DFT results

crystal & space group & case & theory & atomic volume [Å3/atom] & measured \\
\hline
zinc-blende SiGe & F-43m & -2% uniaxial strain along [111] & GFN1-xTB (tight binding) & 23 & - \\
wurtzite GaN & P63mc & - & PET-MAD-S 1.6 (machine-learned potential) & 11 & volume = 11.52 Å³/atom (diffraction) \\
wurtzite AlSb & P6$_3$mc & -1% (10$\bar{1}$0) biaxial strain & DFT-PBEsol & 29 & unstrained AlSb (F-43m): volume = 28.86 Å³/atom (diffraction) \\
InP$_2$Tl & R3m & -1% (11$\bar{2}$0) biaxial strain & DFT-PBE & 27 & - \\
GeMgN$_2$ & P3m1 & -0.75% (0001) biaxial strain & DFT-PBEsol & 12 & - \\
Ge$_2$Si$_3$ & Cm & pressurized to 2 GPa & DFT-PBE & 21 & - \\
Mo$_5$N$_8$W$_3$ & P3m1 & pressurized to 2 GPa & MACE-MPA-0 (machine-learned potential) & 10 & - \\
smithsonite (CO$_3$Zn) & - & -3% (10$\bar{1}$0) biaxial strain & DFT-PBEsol & 9 & unstrained CO3Zn (R-3c): volume = 9.39 Å³/atom (diffraction) \\